r²SCAN+D3(BJ) run on W2V2S5Te3 in Cm, +1.2% biaxial strain in the (100) plane finished: volume per atom = 20.6 Å³ per atom
optB88-vdW run on tetragonal CdPbPF in P4/nmm, no. 129 finished: volume per atom = 20.8 Å³ per atom
DFT (PBEsol) run on rhombohedral InLiPI in R3m, no. 160, at 2 GPa finished: volume per atom = 22.9 Å³ per atom
RPBE run on fcc copper finished: volume per atom = 12.4 Å³ per atom [experiment: volume 11.79 Å³/atom (293 K, diffraction)]
DFT (PBE) run on CaRuO2Se in P4/mmm finished: volume per atom = 16.3 Å³ per atom
optB86b-vdW run on trigonal GaAlN2 in P3m1, no. 156, -0.5% uniaxial strain along [1-100] finished: volume per atom = 11.0 Å³ per atom
DFT (PBE) run on orthorhombic Ti4HfN5 in Immm, no. 71, at 4 GPa finished: volume per atom = 9.9 Å³ per atom
SevenNet-l3i5 (machine-learned potential) run on orthorhombic bismuth vanadium tetraoxide (BiVO4) in Cmmm, no. 65 finished: volume per atom = 12.9 Å³ per atom [experiment: BiVO4 (Pbcn): volume 13.51 Å³/atom (diffraction)]
DFT (PBE) run on hexagonal beryllium silicon nitride (BeSiN2) in P-6m2, no. 187 finished: volume per atom = 9.7 Å³ per atom [experiment: BeSiN2 (Pna21): volume 8.36 Å³/atom (diffraction)]
revPBE+D3(BJ) run on tetragonal Ge2CO2 in I-4m2, no. 119 finished: volume per atom = 12.0 Å³ per atom
CHGNet 0.3.0 (machine-learned potential) run on tetragonal pentaniobium trisilicide (Nb5Si3) in I4/mcm, no. 140 finished: volume per atom = 16.3 Å³ per atom [experiment: volume 15.91 Å³/atom (diffraction)]
PBE+D3(BJ) run on rhombohedral AsGaSe2Te in R3m, no. 160 finished: volume per atom = 23.3 Å³ per atom
DFT (r2SCAN) run on γ-molybdenum monocarbide in P-6m2, no. 187 finished: volume per atom = 10.3 Å³ per atom
DFT (LDA) run on cubic InAuPd2 in Fm-3m, no. 225, at 2.5 GPa finished: volume per atom = 15.7 Å³ per atom
DFT (LDA) run on monoclinic PbSnSeTe in P21/m, no. 11 finished: volume per atom = 28.6 Å³ per atom
PBE+D3(BJ) run on hexagonal ReMoSe4 in P-6m2, no. 187 finished: volume per atom = 19.4 Å³ per atom
DFT (PBE) run on monoclinic ZrZnTl2S4 in C2/m, no. 12, +1% biaxial strain in the (001) plane finished: volume per atom = 24.0 Å³ per atom
DFT (PBEsol) run on monoclinic CaBaSb4 in Pm, no. 6, +1.6% biaxial strain in the (001) plane finished: volume per atom = 31.1 Å³ per atom
MACE-MPA-0+D3(BJ) (machine-learned potential) run on rhombohedral InSbSe3 in R3m, no. 160, +0.75% biaxial strain in the (0001) plane finished: volume per atom = 25.8 Å³ per atom
DFT (PBEsol) run on orthorhombic Zr3HfO8 in Pmm2, no. 25, +1% biaxial strain in the (100) plane finished: volume per atom = 11.2 Å³ per atom
DFT (PBE) run on orthorhombic Nb2TiHf2N5 in Immm, no. 71, +0.75% biaxial strain in the (010) plane finished: volume per atom = 11.0 Å³ per atom
DFT (PBE) run on Rh4NiGa2Sb in Pbam finished: volume per atom = 14.8 Å³ per atom
DFT (PBEsol) run on HfN in P63/mmc, at 5 GPa, started as NiAs type finished: volume per atom = 11.6 Å³ per atom [experiment: HfN (Fm-3m) at ambient pressure: volume 11.53 Å³/atom (diffraction)]
PET-OMat-S (machine-learned potential) run on FeTaN2 in P-6m2 finished: volume per atom = 10.3 Å³ per atom
DFT (PBE) run on high quartz (silicon(IV) oxide), +3% uniaxial strain along [1-100] finished: volume per atom = 14.2 Å³ per atom [experiment: unstrained SiO2 (P6222): volume 13.23 Å³/atom (diffraction)]
DFT (PBEsol) run on NbMo2 in Fmmm finished: volume per atom = 16.0 Å³ per atom
PET-MAD-S 1.6 (machine-learned potential) run on PbSiBi2 in P3m1 finished: volume per atom = 38.2 Å³ per atom
PBE+D3(BJ) run on NbWS3Te in P3m1, -0.8% biaxial strain in the (0001) plane finished: volume per atom = 19.1 Å³ per atom
rev-vdW-DF2 run on In7GaTe4Se4 in Pm, +1% uniaxial strain along [100] finished: volume per atom = 32.5 Å³ per atom
DFT (PBEsol) run on Hf3Zr2TiN6 in C2/m finished: volume per atom = 11.2 Å³ per atom
PET-OMat-S (machine-learned potential) run on hexagonal TaSrTe3 in P63/mmc, no. 194 finished: volume per atom = 32.0 Å³ per atom
PET-OMat-S (machine-learned potential) run on orthorhombic Zr2CSi in Pmmn, no. 59 finished: volume per atom = 16.2 Å³ per atom